DFT results

When VO2(B) (C2/m) (at 3 GPa) is calculated with PBE, the volume per atom is 11.3 Å³ per atom. When VO2 (C2/m) at ambient pressure is measured, the volume is 11.42 Å³/atom (diffraction).
When Mo2CoNiP2 (P-62m) (+1% biaxial strain in the (0001) plane) is calculated with MACE-MPA-0 (machine-learned potential), the volume per atom is 12.0 Å³ per atom.
We ran PET-OMat-S (machine-learned potential) on CdMn2SiO6 (P-3m1) (remark: not the ground state) and found that its volume per atom is 11.5 Å³ per atom.
When VW (Cmmm) is calculated with PET-OMat-S (machine-learned potential), the volume per atom is 14.8 Å³ per atom.
We ran PET-OMat-S (machine-learned potential) on CoNi3O4 (P2/m) (-1.5% uniaxial strain along [100]) and found that its volume per atom is 9.5 Å³ per atom.
When CsRbPbBrI5 (Imm2) is calculated with PBEsol, the volume per atom is 41.8 Å³ per atom.
We ran MACE-MPA-0 (machine-learned potential) on La2MnHfO6 (P4/mmm) (at 1.5 GPa) and found that its volume per atom is 13.4 Å³ per atom.
We ran PBEsol on GdCu5 (P6/mmm) and found that its volume per atom is 14.4 Å³ per atom. Experimentally, GdCu5 (P6/mmm) has a volume of 14.96 Å³/atom (diffraction).
We ran PET-OMat-S (machine-learned potential) on NbMoN2 (P-3m1) (+0.8% biaxial strain in the (0001) plane) and found that its volume per atom is 10.7 Å³ per atom.
When Ag2Ni3Sn2 (C2/m) is calculated with PBE, the volume per atom is 17.6 Å³ per atom.
We ran LDA on litharge-type tin(II) oxide and found that its volume per atom is 16.5 Å³ per atom. When it is measured, the volume is 18.13 Å³/atom (296 K, diffraction).
When SnSi3C2Ge2 (Cm) (-2% uniaxial strain along [100]) is calculated with PET-OMat-S (machine-learned potential), the volume per atom is 16.8 Å³ per atom.
When GeSiAs2O (Cc) is calculated with PET-MAD-S 1.6 (machine-learned potential), the volume per atom is 20.8 Å³ per atom.
When MgY4Co (F-43m) is calculated with PBE, the volume per atom is 26.2 Å³ per atom.
When nickel disilicide (Fm-3m) is calculated with r2SCAN+rVV10, the volume per atom is 12.9 Å³ per atom. As measured, NiSi2 (Fm-3m) has a volume of 13.17 Å³/atom (diffraction).
When SiO2 (P6222) (at 4 GPa) is calculated with PBE+D3(BJ), the volume per atom is 13.5 Å³ per atom. Experiment gives SiO2 (P6222) at ambient pressure a volume of 13.23 Å³/atom (diffraction).